First-principles data

Calculations on Cs2GeF2Cl4 (I4/mmm, tetragonal) with PET-MAD-S 1.6 (machine-learned potential) yield a GH of 6.35 GPa, a Young's modulus (Voigt–Reuss–Hill average) of 16.24 GPa, an elastic stiffness constant C11 of 19.81 GPa, an elastic stiffness constant C12 of 4.51 GPa, an elastic stiffness constant C13 of 9.32 GPa and an elastic stiffness constant C33 of 27.89 GPa. Calculations on Sr substituting for La in LaRuGeSi2 (I4mm) (1 in 9) with SOGGA yield a DOS within ~0.4 eV of EF of 0.385 states/eV per atom. Calculations on Ti3TaNb3C7 (R3m) with r2SCAN-L (remark: doubtful: it includes the strain energy of another functional's geometry) yield a formation energy from the elements of -0.84 eV atom⁻¹. Calculations on Au4Ag2LiCd2 (Cm, monoclinic) with r2SCAN yield a formation energy from the elements of -0.23 eV atom⁻¹. With PBEsol, we obtain for CrMo3Fe2 (Amm2) a formation energy from the elements of 0.10 eV atom⁻¹. With HISS, we obtain for a (110)-cut slab of PdNi4 (about 9 Å thick ({100} on the underlying cubic axes), with Au for the outermost Pd) a calculated band gap of 0.00 eV. With PBEsol, we obtain for a zinc-on-titanium substitution in Cr3Si-type Ti3Pt (1 in 24) a ΔE_sub of 0.48 eV. With r2SCAN, we obtain for the (010) surface of Lu2S2Te (Immm) (5.2 Å film) an E_vac − E_VBM of 5.93 eV. With r2SCAN, we obtain for YHf2Ni9 (C2/m, monoclinic) a DOS within ~0.4 eV of EF of 0.933 states/eV per atom. Calculations on the (010) face of PtNi4CuAl4 (Amm2, orthorhombic) (3.8 Å film) with PBEsol yield a DOS within ~0.2 eV of EF of 0.664 states/eV per atom. Calculations on a neutral platinum-on-silver antisite (next to 8 Ag and 4 Pt) in Pt7Ag5 (P2/m, monoclinic) (24-atom cell) with HSE03 yield a DOS within ~0.4 eV of EF of 0.667 states/eV per atom. Calculations on a neutral carbon vacancy defect (next to 3 Mo and 1 Si) in MoSi2C3 (P63mc, hexagonal) (48-atom cell) with LDA yield a DOS within ~0.4 eV of EF of 0.343 states/eV per atom. With PBEsol, we obtain for the (11-20) face of Hf3TiP4 (P3m1, trigonal) (7.2 Å film) a DOS within ~0.2 eV of EF of 0.603 states/eV per atom. Calculations on Rb2Cu2Mn2Te3S (C2, monoclinic) with r2SCAN (remark: not the ground state) yield a mean atomic volume of 27.6 Å³ per atom. Calculations on the (001) face of ZrNiSi (I4/mmm, tetragonal) (12.9 Å film) with PBEsol yield a DOS within ~0.2 eV of EF of 0.663 states/eV per atom. With HSE06, we obtain for Ca2Sc2AlZn7 (Pm, monoclinic) (far pair) (remark: doubtful: the average over energy may be far from the value at the Fermi level itself, and can even change the other way) a DOS within ~0.4 eV of EF of 0.392 states/eV per atom. With r2SCANh, we obtain for a neutral aluminum vacancy defect (site 1 of 3) in In2Ga2Al3N7 (R3m, rhombohedral) (42-atom cell) a calculated widest DOS gap near the Fermi level EF of 0.446 eV, a calculated HOMO-LUMO energy gap ΔEHL of 0.446 eV, a cell spin magnetic moment of 3 μ_B and a largest atomic spin magnetic moment of 0.608 μ_B. With HSE06, we obtain for Ca2Pd3 (Cmce, orthorhombic) a DOS within ~0.2 eV of EF of 0.216 states/eV per atom. With PET-MAD-S 1.6 (machine-learned potential), we obtain for HfZr4C4 (I4/m) a lowest Γ-point phonon frequency excluding acoustic modes (imaginary reported as negative) of 122.2 cm⁻¹. With r2SCAN, we obtain for PtAuGa2 (P-3m1, trigonal) a length of lattice vector a of 3.912 Å and a c-axis length of 5.397 Å. Calculations on a neutral Cr vacancy in NbWCrN3 (Cm) (24-atom cell, from the pure elements) with MACE-MPA-0 (machine-learned potential) yield an E_f of 0.59 eV. Calculations on Cs2K2ZnSb2 (R-3m) with HSE06 yield a calculated widest DOS gap near the Fermi level EF of 1.572 eV and a calculated HOMO-LUMO energy gap ΔEHL of 1.572 eV. With PBEsol, we obtain for a manganese-on-tantalum substitution in TaS2 (tantalum disulfide) (R-3m, rhombohedral) (1 in 8) a DOS within ~0.4 eV of EF of 0.458 states/eV per atom, a spin polarisation in the vicinity of the Fermi level of 6.10 % and a largest atomic spin magnetic moment of 3.726 μ_B. With HSE06, we obtain for an iodine-on-sulfur substitution (next to 1 Mo and 2 W) in WMoS2Se2 (Pmm2, orthorhombic) (1 in 8) (remark: doubtful: it includes the strain energy of another functional's geometry) a ΔE_sub of 2.46 eV. With vdW-DF3-opt1, we obtain for Ti2SnS4Te2 (Cm, monoclinic) a formation energy from the elements of -0.88 eV atom⁻¹. With PBEsol, we obtain for Nb2Pt (P4/nmm, tetragonal) a mean atomic volume of 16.8 Å³ per atom. Calculations on a neutral gallium vacancy defect in Ni4Zn3Ga (Pmma, orthorhombic) (32-atom cell, from the pure elements) with r2SCAN yield an E_f of 2.55 eV. Calculations on LaRh6In5 (Cmmm) with MACE-MPA-0 (machine-learned potential) yield a formation energy from the elements of -0.49 eV atom⁻¹. Calculations on the (10-10) face of Ti6CoS2 (P-62m, hexagonal) (5.8 Å film) with r2SCAN yield an electron work function of 3.81 eV. Calculations on Sr substituting for Ba (18-fold site) in Ba3Ga5 (P63/mmc) (1 in 12) with r2SCAN yield a length of lattice vector a of 5.973 Å, a c-axis length of 14.18 Å, a ⟨d⟩ from the doped site to its 18 NNs of 3.844 Å and a relative variation of the volume per atom of -0.518 %. With HSE06, we obtain for rhombohedral barium titanate a length of lattice vector a of 5.664 Å, a c-axis length of 6.984 Å, a ρ of 5.987 g/cm^3, a mean nearest-neighbour distance of 2.037 Å and an average distance between Ba and its 12 nearest neighbours of 2.841 Å. As measured, it has a = 5.656, c = 6.953 Å (diffraction). As measured, BaTiO3 (phase not stated) has a density of 5.9 g/cm³ (described as isotropic). Calculations on a neutral O interstitial in W2CrTeO12 (P1) (32-atom cell, from the pure elements) with PBEsol (remark: doubtful: the cell isn't fully relaxed) yield an E_f of 2.00 eV.